According to r2SCAN+rVV10, TlPaSe$_{3}$ in Pm$\bar{3}$m, #221 has a bulk modulus B$_{0}$ of 61 GPa.

According to r2SCAN, WMoPt2 in Pmm2 has a modulus of rigidity (G) of 155.2 GPa and a Young's modulus E of 399 GPa.

At the r2SCAN level, Pb$_{3}$Bi$_{2}$Si$_{3}$O$_{12}$ in P2$_{1}$, #4 shows an E$_{form}$ of -2.10 eV atom⁻¹.

According to r2SCANh, KCoO$_{2}$ in P4$_{1}$2$_{1}$2, #92 has an electronic band gap (r2SCANh hybrid meta-GGA) of 2.21 eV.

At the r2SCAN level, EuZnAsF in P4/nmm, #129 shows a density of 6.95 g/cm^3, an energy relative to the most stable decomposition products of -17 meV per atom and an E$_{coh}$ of 3.92 eV atom⁻¹.

At the r2SCAN+U level, CsMn$_{2}$F$_{6}$ in Imma, #74 shows a maximum atomic magnetic moment μ$_{max}$ of 4.08 μ_B, a μ_0M_s of 0.70 T and a magnetic energy difference ΔE = E$_{other}$ − E$_{FM}$ (lowest-energy other order) of 9 meV per magnetic atom.

Experiment gives CsCu2Cl3 (Cmcm) an optical gap of 4.33 eV (film, 90 K, optical absorption). At the HSE06 level, CsCu$_{2}$Cl$_{3}$ in Cmcm, #63 shows a calculated lowest direct bandgap of 3.69 eV.

According to HSE06, Sr$_{3}$WO$_{6}$ in P2$_{1}$/c, #14 has a calculated lowest direct bandgap of 4.74 eV.

At the r2SCAN+D4 level, GaTeI$_{7}$ in Cm, #8 shows an E$_{form}$ of -0.29 eV atom⁻¹.

Experimentally, CaFe2O4 (Pnma) has an ordered moment of 4 μB (for Fe, 4.2 K). According to r2SCAN+U+rVV10, CaFe$_{2}$O$_{4}$ in P2$_{1}$/m, #11 has a maximum atomic magnetic moment μ$_{max}$ of 4.00 μ_B, a μ_0M_s of 0.00 T and a magnetic energy difference ΔE = E$_{other}$ − E$_{FM}$ (lowest-energy other order) of -2 meV per magnetic atom.

In experiments on CdIn2S4 (Fd-3m), the smallest direct gap is 2.62 eV (300 K, absorption). According to r2SCAN+rVV10, CdIn2S4 in Fd-3m has a calculated lowest direct bandgap of 1.94 eV.

According to r2SCAN, LuBiO$_{3}$ in Pnma, #62 has a volume of 14.4 Å³/atom.

According to r2SCAN, TlAg$_{3}$O$_{3}$ in C2/m, #12 has a calculated bandgap of 0.00 eV.

At the r2SCAN+U+rVV10 level, K2AgFeCl6 in P21/c shows a calculated lowest direct bandgap of 1.34 eV.

As measured, GdTe3 (Cmcm) has a formation enthalpy of -385.9 kJ/mol (298 K, EMF of concentration cells against a GdTe electrode). At the r2SCAN+rVV10 level, GdTe$_{3}$ in Cmcm, #63 shows an E$_{form}$ of -1.09 eV atom⁻¹.

According to r2SCAN+rVV10, PrSbTe in P4/nmm, #129 has an E$_{form}$ of -1.39 eV atom⁻¹.

According to r2SCAN, MnFeCo$_{4}$AlSi in P4/mmm, #123 has a density of 7.51 g/cm^3, an energy relative to the most stable decomposition products of 10 meV per atom, an E$_{coh}$ of 4.81 eV atom⁻¹ and a DOS at E$_{F}$ of 0.24 per eV per atom.

According to r2SCAN, BeP$_{2}$N$_{4}$ in Fd$\bar{3}$m, #227 has a net magnetization of 0.00 μB/atom.

When KO3 (I4/mcm) is measured, the formation enthalpy is -62.2 kcal/mol (298 K). According to r2SCAN, KO3 in P21 has an E$_{form}$ of -0.67 eV atom⁻¹.

According to HSE06, KNaSb$_{2}$S$_{4}$ in P1, #1 has a calculated lowest direct bandgap of 2.27 eV.

At the HSE06 level, LiAgF$_{2}$ in R$\bar{3}$m, #166 shows a volume of 12.4 Å³/atom.

According to PBE, Ta4Os4Rh in P4/mmm has an E$_{form}$ of -0.25 eV atom⁻¹.

At the r2SCAN+D4 level, Zn2GaSbN4 in I-4 shows a volume of 12.3 Å³/atom.

When KCoF3 (Pm-3m) is measured, the volume is 13.49 Å³/atom (diffraction). At the r2SCAN+U level, perovskite KCoF$_{3}$ shows a volume of 13.4 Å³/atom.

At the r2SCAN level, Hf2NbV3Al3 in R-3m shows a density of 7.73 g/cm^3, an E$_{coh}$ of 5.16 eV atom⁻¹ and a DOS at E$_{F}$ of 1.06 per eV per atom.

According to r2SCAN+U, KLaTi2O6 in P4/mmm has an E$_{form}$ of -3.36 eV atom⁻¹.

According to HSE06, BeCr2S4 in Pnma has a calculated bandgap of 1.52 eV.

At the r2SCAN+rVV10 level, B$_{8}$Se$_{12}$S$_{3}$I$_{6}$ in P6$_{3}$/m, #176 shows a density of 3.81 g/cm^3, an energy relative to the most stable decomposition products of 35 meV per atom and an E$_{coh}$ of 3.63 eV atom⁻¹.

According to PBE, LiBeN in P6$_{3}$/mmc, #194 has a calculated bandgap of 3.31 eV.

At the r2SCAN level, ReCN in P6$_{3}$mc, #186 shows an E$_{form}$ of -0.03 eV atom⁻¹.

According to r2SCAN, IrSi$_{3}$P$_{3}$ in Cmc2$_{1}$, #36 has a density of 5.21 g/cm^3 and an E$_{coh}$ of 4.97 eV atom⁻¹.

At the PBE level, ThPt$_{2}$ in Imma, #74 (no spin) shows a volume of 21.8 Å³/atom.